First-principles data

GGA-PBE predicts that Al2YLaO6 (R32, rhombohedral) has a formation energy of -3.30 eV per atom.

mBJ predicts that Na2TaNbO6 (P4/mmm) (remark: doubtful) has a hole mass (harmonic mean over directions) of 2.046 m_e.

PET-OMAD-S+D3(BJ) (machine-learned potential) gives ordered Sc0.5Ga0.25Al0.25N (P3m1, trigonal) a bulk modulus of 164 GPa.

GFN1-xTB (tight binding) gives ordered W0.25Mo0.75S2 (Pmm2, orthorhombic) (remark: doubtful: it relaxed to a cell whose proportions differ from the given one's by over 8%) a volume of 17.6 Å³ per atom.

GGA-PBE gives rhombohedral KNbO3 (R3m) (-2.4% uniaxial strain along [11-20], other dimensions held) (remark: without LO-TO splitting) a highest zone-center phonon frequency of 589 cm⁻¹. In experiments on unstrained KNbO3 (R3m), the highest zone-centre phonon is 600 cm⁻¹ (A1(TO) frequency).

GFN1-xTB (tight binding) predicts that Ge5C3 (P-43m, cubic) (remark: without LO-TO splitting) has a highest zone-center phonon frequency of 509 cm⁻¹.

GGA-PBEsol gives Mo2W5Ta (Pm, monoclinic) (+1% (010) biaxial strain) a longest distance from W to its first shell of neighbours of 2.810 Å and a strain normal to the (010) plane of -0.847 %.

MACE-MPA-0+D3(BJ) (machine-learned potential) predicts that ordered SnS1.5Se0.5 (P3m1, trigonal) has a volume of 23.1 Å³ per atom.

GGA-PBE gives Ga2O2Se (I4/mmm) a calculated band gap of 0.00 eV.

GGA-PBE gives α-Bi2Mg3 (P-3m1, trigonal) a formation energy of -0.20 eV per atom. In the lab, Bi2Mg3 (P-3m1) shows a formation enthalpy of -126.8 kJ/mol.

HSE predicts that ordered In0.5Al0.5Sb (R3m, rhombohedral) (fixed GaAlSb2 cell) has a calculated smallest direct gap of 1.497 eV.

LDA gives TaYO4 (I-4m2, tetragonal) a lowest optical phonon at the zone centre (negative if imaginary) of 49.83 cm⁻¹, a mean electronic relative permittivity of 4.526, a long-wavelength refractive index (mean over directions) of 2.127 and a birefringence (extraordinary less ordinary index) of -0.109.

GGA-PBE gives Ti2SrPbO6 (P4/mmm, tetragonal) (remark: doubtful) a mean electron effective mass of 0.64 electron masses.

optB88-vdW predicts that SnHfSe4 (P-3m1, trigonal) (+1.6% (0001) biaxial strain) (remark: doubtful: the gap is so narrow that the bands may be inverted) has a mean electron effective mass of 0.40 electron masses.

GGA-PBE predicts that Nb2SrBa3O9 (P63/mmc, hexagonal) (-2.25% (0001) biaxial strain) has an energy relative to the unstrained cell of 9.643 meV/atom and a mean in-plane stress, positive in tension of -4.038 GPa.

HSE06@PBE gives willemite-II Si3N4 (ε_[111] = +1%, uniaxial) a calculated band gap of 5.51 eV. In experiments on unstrained Si3N4 (amorphous), the band gap is 5.0 eV (298 K).

SevenNet-0 (machine-learned potential) gives NaTlSb2Se4 (C2/m) a lowest optical phonon at the zone centre (negative if imaginary) of 30.78 cm⁻¹.

LDA gives Ga4Ag (P-6m2, hexagonal) (fixed AgAl4 cell) a density of states within about 0.2 eV of the Fermi level of 0.324 states/eV per atom.

GGA-PBE gives Pt3NiSi4 (Pm, monoclinic) (+3% (100) biaxial strain) a lattice constant a of 5.366 Å, a lattice constant b of 3.676 Å, a lattice constant c of 6.126 Å, a density of 10.39 g/cm³, a mean distance to the nearest neighbour of 2.413 Å and a shortest distance from Ni to its first shell of neighbours of 2.400 Å.

SCAN gives SiPb (F-43m, cubic) a volume of 29.3 Å³ per atom.

CHGNet 0.3.0 (machine-learned potential) predicts that orthorhombic perovskite ZnNaF3 has a volume of 12.2 Å³ per atom. Experimentally, it has a volume of 11.72 Å³/atom (293 K, diffraction).

GGA-PBEsol predicts that VNaKF6 (F-43m, cubic) has a formation energy of -2.91 eV per atom.

LDA predicts that CrLiS2 (P-3m1, trigonal) (remark: not the ground state) has a volume of 14.6 Å³ per atom. Experiment gives it a volume of 15.57 Å³/atom (diffraction).

SCAN gives LiICl2 (R-3m) a mean electron effective mass of 1.74 electron masses.